First-principles data

According to HSE06, Y4AsS3 (space group I4/mmm) has a calculated energy gap of 0.00 eV.
According to WC, Al2NP (space group Pmc21) has a calculated energy gap of 0.51 eV.
At the HSE06 level, wurtzite AlN (-0.8% biaxial strain parallel to (11-20)) shows a calculated energy gap of 5.70 eV. Experimentally, unstrained AlN (P63mc) has a band gap of 6.0 eV (direct).
According to HISS, MgAu3B (space group Amm2) (at the lattice parameters of MgRh3B) has a calculated energy gap of 0.00 eV.
According to GW (G0W0@PBEsol), MnAl3 (space group Pm-3m) (at 12 gigapascals) has a calculated energy gap of 0.00 eV. Measurements on MnAl3 (phase not stated) at ambient pressure find a band gap of 0 eV (metallic, no gap).
At the HSE06 level, Rb2AuBr (space group Cmcm) shows a calculated energy gap of 0.81 eV.
According to HSE06, Ga3Bi3Te4Se2 (space group P-1) has a calculated energy gap of 0.28 eV.
According to HSE06+D3(BJ), 1T-TiS2 has a calculated energy gap of 0.39 eV. As measured, it has a band gap of 0.3 eV (give or take 0.1, an indirect gap, at an unstated temperature, by angle-resolved photoemission, on a nearly stoichiometric sample).
At the SG4 level, V2NbMoC3 (space group R3m) shows a calculated energy gap of 0.00 eV.
According to HSE06, Cs2RbBi3Te2SSe3 (space group P1) has a calculated energy gap of 1.59 eV.
At the HISS level, Fe6BSiGe (space group P-6) shows a calculated energy gap of 0.00 eV.
According to r2SCAN+D3(BJ), Bi6WO12 (space group R-3) (+3% [1-100]/[11-20] shear strain) has a calculated energy gap of 2.67 eV.
At the HSE06 level, TiRh2Cu (space group P4/mmm) shows a calculated energy gap of 0.00 eV.
According to HSE06, CaNi2As2 (space group I4/mmm) has a calculated energy gap of 0.00 eV. Measurements on CaNi2As2 (I4/mmm) find a band gap of 0 eV (a metal, no gap).
At the PBEsol level, Ba2SrRuSe6 (space group I4/m) shows a calculated energy gap of 0.00 eV.
At the GW (G0W0@r2SCAN) level, GeTeI (space group P-1) shows a calculated energy gap of 0.88 eV.
At the PBEsol+DMFT level, CsRhSe2 (space group R-3m) shows a calculated energy gap of 1.17 eV.
According to HSE12, Nb2S5 (space group P21/m) has a calculated energy gap of 1.41 eV.
At the HSE06 level, CsCuO2 (space group Cmcm) shows a calculated energy gap of 2.99 eV.
At the LDA level, Rb2KNa3F6 (space group C2) shows a calculated energy gap of 5.22 eV.
According to HSE12, SnSi3 (space group P-4m2) (at 0.5 GPa) has a calculated energy gap of 0.94 eV.
At the sX-LDA level, ordered CdI1.5Cl1.5 (space group C2) (ε_biax = +3% in the (001) plane, all other strains zero) shows a calculated energy gap of 2.98 eV.
According to HSE06, BaAg2SiSe4 (space group I-42m) (+1% biaxial strain parallel to (001)) has a calculated energy gap of 1.15 eV. Experimentally, unstrained BaAg2SiSe4 (tetragonal, I-42m) has a band gap of 1.83 eV.
According to SOGGA11-X, Al2Se5 (space group I4/m) ([100] axis strained uniaxially by -1%) has a calculated energy gap of 3.90 eV.